LaO4Ta (Cmc2_1, #36)
functional: DD-r²SCANH with spin-orbit coupling
computed bandgap energy: 5.64 eV

LiFeF3 (P1)
functional: r2SCAN
net magnetization: 0.40 Bohr magnetons per atom

Cs2Ge4Mg (F-43m, #216), start: HSE06
functional: GW (G0W0 from HSE06)
computed bandgap energy: 1.96 eV

H12Li5Pt2 (R-3m, #166)
functional: r2SCAN
ΔHf: -0.38 eV/atom

Li2MgO2 (P21/c)
functional: r2SCAN
density: 2.50 g/cm3
energy relative to the most stable decomposition products: 125 meV atom⁻¹
cohesive energy: 4.36 eV/atom

Ni2Sn2Tb (P2_1/m, #11)
functional: PBE
remark: 4f moments left out
net magnetization: 0.00 Bohr magnetons per atom

CsLuSe2 (P-6m2, #187)
functional: r²SCAN+rVV10
density: 6.35 g/cm3
energy relative to the most stable decomposition products: 33 meV atom⁻¹
cohesive energy: 4.63 eV/atom

Si3O4F4 (I4/mcm)
functional: r2SCAN
density: 2.09 g/cm3
energy relative to the most stable decomposition products: 17 meV atom⁻¹
cohesive energy: 5.80 eV/atom

Cu2SiTe3 (Cc, #9)
functional: PBE
net magnetization: 0.00 Bohr magnetons per atom

lambda-MnO2
functional: r²SCANh
highest magnetic moment on any atom: 2.57 Bohr magnetons
μ0M: 0.00 T
min(E_non-FM) − EFM: -4 meV per magnetic atom
observed: MnO2 (P42/mnm): ordered moment = 2.34 μB (for Mn)

Cl8HfZr (P2, #3)
functional: HSE06
computed bandgap energy: 4.83 eV

KCuZnTe2 (Cccm)
functional: r2SCAN
density: 5.10 g/cm3
cohesive energy: 2.79 eV/atom
observed: KCuZnTe2 (tetragonal, I4/mmm): density = 5.172 g/cm³ (X-ray density)

BaOTeZn (P2_1/m, #11)
functional: HSEsol
atomic volume: 26.6 Å³ per atom

Al5LaSc4 (R-3m, #166), without spin polarization
functional: r2SCAN
density: 3.61 g/cm3
cohesive energy: 4.20 eV/atom
density of states at the Fermi level: 0.368 per eV per atom

Bi4Au2O9 (P-421c)
functional: r²SCAN+rVV10
density: 10.11 g/cm3
energy relative to the most stable decomposition products: 16 meV atom⁻¹
cohesive energy: 3.89 eV/atom

BrIrSe2 (Pnma, #62)
functional: r²SCAN+D4
atomic volume: 21.2 Å³ per atom